Computed values

- Bi2Mg2Ba (P-3m1), +3% isotropic strain within the (0001) plane: PBE0 calculated smallest direct gap 1.376 eV
- Al2TlKF8 (Cmmm): DFT-PBEsol maximum first-shell bond length around potassium 2.873 angstrom
- BiCdS2Cl (Pnma), -3% biaxial strain in (100), no Poisson relaxation: DFT-PBEsol directionally averaged hole effective mass (harmonic mean) 3.590 mₑ, E(ε) − E(0) 16.77 meV per atom, average in-plane stress (σ_xx + σ_yy)/2 (tensile > 0) -3.976 GPa
- CaIrO3 (Cmcm): HSE03 calculated energy gap 0.00 eV; vs measured: band gap 0.34 eV (post-perovskite, resistivity)
- ZnBeS2 (R-3m): SevenNet-0 (machine-learned potential) (remark: without LO-TO splitting) maximum zone-center phonon frequency (no LO-TO splitting) 450 cm-1
- CrAu2ScO4 (P-3m1): MACE-MPA-0 (machine-learned potential) polycrystalline shear modulus in the Voigt-Reuss-Hill approximation 46.33 GPa, polycrystalline Young's modulus (Hill) 124.1 GPa, second-order elastic constant C11 181.5 GPa, second-order elastic constant C12 80.10 GPa, second-order elastic constant C13 90.21 GPa, second-order elastic constant C33 316.7 GPa
- Nb3TaS8 (P3m1): GFN1-xTB (tight binding) calculated energy gap 0.00 eV
- Mg2PdZn (P4/mmm), -1% uniaxial strain along [110]: DFT-PBE (remark: doubtful) average Fermi velocity 9.901 10⁵ m/s
- ZrCuSiAs-type MnLaAsO, at a pressure of 4 GPa: DFT-r2SCAN (remark: doubtful) electron band mass 3.93 mₑ
- MnZnTiO4 (Imma), +1.5% uniaxial strain along [001]: PW91 density of electronic states g(E) within roughly 0.4 eV on either side of the Fermi level 0.339 states/eV per atom, spin polarization near E_F 39.44 %, maximum spin magnetic moment on a single atom 4.185 μ_B
- Al6GaScN8 (C2/m): mBJ directionally averaged hole effective mass (harmonic mean) 0.593 mₑ
- VTi2WSi4 (Pmm2), -2.25% biaxial strain in (001), no Poisson relaxation: SevenNet-l3i5 (machine-learned potential) (remark: doubtful: it relaxed to a cell whose proportions differ from the given one's by over 8%) E(ε) − E(0) 21.48 meV per atom, average in-plane stress (σ_xx + σ_yy)/2 (tensile > 0) -11.24 GPa
- Ru3Cu (Pmm2): DFT-PBE E_f 0.23 eV/atom
- C54-titanium disilicide, at a pressure of 5 GPa: DFT-PBE calculated energy gap 0.00 eV; vs measured: TiSi2 (Fddd) at ambient pressure: band gap 0 eV (a metal, no gap)
- Ni2NF (P-4m2): DFT-PBEsol (remark: doubtful) density of electronic states g(E) within roughly 0.2 eV on either side of the Fermi level 0.339 states/eV per atom
- Ca2Pb3Sn3 (P-4m2), +0.75% biaxial strain in the (001) plane: DFT-PBEsol E(ε) − E(0) 0.441 meV per atom, average in-plane stress (σ_xx + σ_yy)/2 (tensile > 0) 0.415 GPa
- magnesium dititanate (Pmmn): r2SCAN+rVV10 (remark: doubtful: it includes the strain energy of another functional's geometry) relative energy E_rel (reference: Cmcm structure) 186.9 meV per atom
- FeIrMn6N2 (Fm-3m): SevenNet-l3i5 (machine-learned potential) polycrystalline shear modulus in the Voigt-Reuss-Hill approximation 26.94 GPa, polycrystalline Young's modulus (Hill) 75.56 GPa, second-order elastic constant C11 143.8 GPa, second-order elastic constant C12 122.0 GPa, second-order elastic constant C44 48.56 GPa
- Ge3Si5 (Pm), -1.6% uniaxial strain parallel to [100]: Tersoff (force field) volume 20.8 Å3/atom
- Pd3YGe (P4mm): DFT-PBEsol second-order elastic constant C33 208.4 GPa, second-order elastic constant C44 43.69 GPa
- chalcopyrite silver selenogallate (I-42d), +1.5% isotropic strain within the (001) plane: DFT-PBEsol cell parameter a 6.013 angstrom, unit cell dimension c 10.90 angstrom, ρ 5.655 g/cm³, mean nearest-neighbour (NN) spacing 2.484 angstrom, minimum first-shell coordination distance d_min of Ag 2.615 angstrom, maximum first-shell bond length around silver 2.615 angstrom; vs measured: unstrained AgGaSe2 (I-42d): a = 5.99 Å (298 K); unstrained AgGaSe2 (chalcopyrite, I-42d): density 5.84 g/cm³ (X-ray)
- HfBaH6 (C2/m): PET-OMAD-S (machine-learned potential) E_f -0.33 eV/atom
- ReZrS2Te2 (P-6m2), at a pressure of 1 GPa: rev-vdW-DF2 density of electronic states g(E) within roughly 0.2 eV on either side of the Fermi level 0.941 states/eV per atom
- Cd4SSeTe2 (Pmm2): r2SCAN+rVV10 E_f -0.51 eV/atom
- ZrSi5C6 (P3m1), on the lattice of TiSi5C6: DFT-HSE06 calculated smallest direct gap 1.257 eV
- LiZrNbAu (Pmm2): DFT-r2SCAN volume 17.8 Å3/atom
- PbTiO3 (Amm2), -1% biaxial strain in the (001) plane: PBE0 calculated energy gap 4.05 eV
- GaIn3S6 (R3), +1.5% uniaxial strain parallel to [11-20]: DFT-PBE E(ε) − E(0) 1.069 meV per atom, uniaxial stress σ (positive in tension) 1.086 GPa
- CdZnTe2 (P3m1): optB88-vdW lowest zone-centre optic mode frequency (negative when imaginary) 25.34 cm-1
- GaZnScO4 (R3m): DFT-PBEsol E_f -2.22 eV/atom
- PbYGaO4 (I4mm): DFT-PBE electron band mass 0.37 mₑ
- lanthanum hexaboride (Pm-3m), at a pressure of 4 GPa: DFT-PBEsol density of electronic states g(E) within roughly 0.2 eV on either side of the Fermi level 0.124 states/eV per atom